- BaPbZr2O6 (I4mm), +1% uniaxial strain along [100]: HSE06@PBE computed energy band gap 5.03 eV
- trigonal TaNbVN<sub>3</sub> (P3m1, trigonal), ε = +3% along [0001], all other strain components zero: LDA computed energy band gap 0.00 eV
- trigonal Ga<sub>5</sub>Al<sub>3</sub>Se<sub>6</sub>S<sub>2</sub> (P3m1, trigonal): HSE06@PBE computed energy band gap 1.66 eV
- GeSi3 (Pmn21), +3% biaxial strain in the (010) plane, other dimensions held: GW (G0W0@PBE) computed energy band gap 0.89 eV
- monoclinic CoPtNi<sub>2</sub>Si<sub>4</sub> (Pm, monoclinic), -1% uniaxial deformation along [001]: PBEsol computed energy band gap 0.00 eV
- rhombohedral InBPSb (R3m, rhombohedral), at p = 3 GPa: HSE06@PBE computed energy band gap 0.95 eV
- orthorhombic NaLi<sub>3</sub>H<sub>4</sub> (Pmmm, orthorhombic), (100)-plane biaxial strain: -0.75%: GW (G0W0@PBE) computed energy band gap 5.34 eV
- trigonal AuSbCl<sub>2</sub>I<sub>2</sub> (P3m1, trigonal): revPBE+D3(BJ) computed energy band gap 0.00 eV
- Zn3SeTe2 (P3m1), +2% biaxial strain in the (0001) plane: HSE06@PBE computed energy band gap 1.47 eV
- trigonal MoRu<sub>3</sub> (P3m1, trigonal), +1% uniaxial deformation along [0001]: r2SCAN computed energy band gap 0.00 eV
- hexagonal GaN (gallium mononitride) (P6<sub>3</sub>/mmc, hexagonal): PBEsol computed energy band gap 1.35 eV; vs lab value: GaN (2H, P63mc): band gap 3.4 eV
- orthorhombic Sr<sub>2</sub>HfZrO<sub>6</sub> (Pmm2, orthorhombic): optB88-vdW (remark: doubtful) computed energy band gap 3.38 eV
- MgZnSiGeO6 (R3), +3% biaxial strain in the (0001) plane: PBE computed energy band gap 2.86 eV
- Mo2Se3Te (P3m1): PBE+D3(BJ) computed energy band gap 0.57 eV; vs lab value: Mo2Se3Te (alloy, P63/mmc): optical gap 1.42 eV (1 layer, photoluminescence peak)
- sinoite (disilicon dinitride oxide), -1% uniaxial deformation along [100]: HSE06 computed energy band gap 6.53 eV
- tetragonal Sr<sub>3</sub>MgO<sub>4</sub> (P4/mmm, tetragonal), at the lattice parameters of Ca<sub>3</sub>MgO<sub>4</sub>: r2SCAN computed energy band gap 3.04 eV